| crystal | symmetry | case | measured | method | remark | result |
|---|---|---|---|---|---|---|
| SiGe(100) surface | Iba2 | 13.5 Å film, hydrogen-capped | - | MACE-MPA-0 (machine-learned potential) | - | surface energy referenced to the bulk and molecular H₂ 0.090 J/m^2 |
| TaNbC2 | R-3m | Sc substituting for Nb, 1 in 7 | - | DFT-PBE | - | energy of substitution -0.83 eV |
| Pb₄SeS₃ | Pm-3m | - | - | DFT-r2SCAN | - | B0 56 GPa |
| 3R-MoSe₂ | - | sheet, 4 layers | - | PBE+D3(BJ) | - | mean distance to the closest neighbouring atom 2.527 Å; vertical distance between the top and bottom atoms 22.38 Å; mean layer spacing 6.344 Å |
| NiMoP | P-62m | neutral molybdenum vacancy, 27-atom cell | - | DFT-PBE | - | DOS within ~0.4 eV of EF 0.602 states/eV per atom |
| Rh | Fm-3m | neutral oxygen interstitial, 27-atom cell, from the pure elements | - | DFT-PBEsol | - | energy of formation 1.83 eV |
| Zn₃Cd₂S₄Se | R3m | neutral native selenium interstitial, 40-atom cell, from the pure elements | - | PBE+D3 | doubtful: it includes the strain energy of another functional's geometry | energy of formation 1.57 eV |
| trigonal BaSi₂(11-20) surface | - | 8.2 Å film | - | DFT-PBE | - | specific surface energy 0.45 J/m^2 |
| PdNiGe2 | - | (100) film, about 9 Å thick (on the ordered crystal's own axes), with Ir for the outermost Ni | - | DFT-r2SCAN | - | workfunction 4.81 eV |
| zinc-blende MgTe(110) surface | - | 20.7 Å film | bulk MgTe (zincblende, F-43m): band gap = 3.4 eV (direct, low temperature) | rSCAN | - | computed direct band gap 2.956 eV |
| Cd₂SeTe | P-4m2 | arsenic-for-selenium substitution, 1 in 8 | - | DFT-PBE | - | unit cell dimension a 4.530 Å; lattice parameter c 6.399 Å; average distance from the impurity site to the 4 nearest atoms 2.628 Å; atomic volume change ΔΩ/Ω0 -0.300 % |
| WNbS₂Se₂ | P3m1 | antimony-for-selenium substitution (next to 3 Nb), 1 in 8 | - | DFT (LDA) | - | DOS within ~0.4 eV of EF 0.345 states/eV per atom |
| LiCuCl2 | P3m1 | (11-20) surface, 7.8 Å film | - | PBE+D3 | doubtful: it includes the strain energy of another functional's geometry | specific surface energy 0.28 J/m^2 |
| TiHfO₄(001) surface | P2/c | 5.1 Å film | - | DFT-HSE06 | - | electron affinity (EA) 2.61 eV |
| HfZrTiN3 | P3m1 | neutral Hf-on-Ti antisite, 24-atom cell | - | DFT-PBEsol | - | average outward displacement of the defect's nearest neighbors 0.029 Å; greatest distance moved by any host atom 0.034 Å |
| GeSi₅ | Imm2 | arsenic-for-silicon substitution (next to 4 Si), 10% As | - | DFT-PBEsol | - | computed maximum gap around the Fermi energy 0.372 eV; computed ε(lowest unoccupied) − ε(highest occupied) 0.000 eV |
| MgGeN2 | P3m1 | (11-20) surface, 6.5 Å film | MgGeN2 (Pna21): band gap = 4.28 eV (film, optical transmittance) | HSE06@PBE | - | computed direct band gap 2.148 eV |
| 3R-RhCuO₂ | - | - | a = 3.075, c = 17.165 Å (diffraction) | DFT-PBE | - | unit cell dimension a 3.122 Å; lattice parameter c 17.15 Å |
| TiZrSr₂O₆ | I4/m | scandium-for-titanium substitution, 1 in 4 | - | DFT-PBE | - | energy of substitution 1.69 eV |
| ThNi | Pnma | Mn substituting for Ni (site 2 of 2), 1 in 16 | - | DFT-r2SCAN | - | energy of substitution 1.57 eV |
| ZnSe | - | (10-10) film, about 10 Å thick, with O for the outermost Se | - | DFT-PBEsol | - | computed band gap 0.97 eV |
| shandite-type Sn₂Ni₃S₂ | R-3m | neutral antisite tin on the sulfur sublattice, 28-atom cell, from the pure elements | - | MACE-MPA-0 (machine-learned potential) | - | energy of formation 1.58 eV |
| Sn₄ZnMgO₁₀ | Amm2 | gallium-for-tin substitution (site 1 of 2), 1 in 12 | - | DFT-PBE | doubtful | total spin moment ms of the cell 1 μB |
| Al2AsSb | R3m | Zn substituting for Al (next to 3 As and 1 Sb), 1 in 16 | - | DFT-PBEsol | - | unit cell dimension a 4.160 Å; lattice parameter c 41.30 Å; average distance from the impurity site to the 4 nearest atoms 2.516 Å; atomic volume change ΔΩ/Ω0 -0.548 % |